Highest zone-center phonon (calculated without LO-TO splitting): calculated and measured

H4NF (P63mc): expt.: 2876 cm⁻¹ (powder, Raman spectroscopy) | calculated: r2SCAN 3189 cm⁻¹; PBE 3084 cm⁻¹; PBEsol 3055 cm⁻¹; LDA 3058 cm⁻¹
La2O3 (P-3m1): expt.: 408 cm⁻¹ (single crystal, Raman spectroscopy) | calculated: r2SCAN+D4 444.7 cm⁻¹; PET-OMat-S (machine-learned potential) 428.3 cm⁻¹; LDA 448.2 cm⁻¹; PBE 426.3 cm⁻¹; PET-MAD-S 1.6 (machine-learned potential) 444.3 cm⁻¹
CuS2 (Pa-3): expt.: 512 cm⁻¹ (powder, Raman scattering in a diamond anvil cell) | calculated: PBEsol 507.2 cm⁻¹; PET-OMAD-S (machine-learned potential) 510.7 cm⁻¹
α-LiAlH4 (P21/c): expt.: 1837 cm⁻¹ (Raman); 1829 cm⁻¹ (alpha, monoclinic, powder, 300 K, Raman spectroscopy) | calculated: r2SCAN 1920 cm⁻¹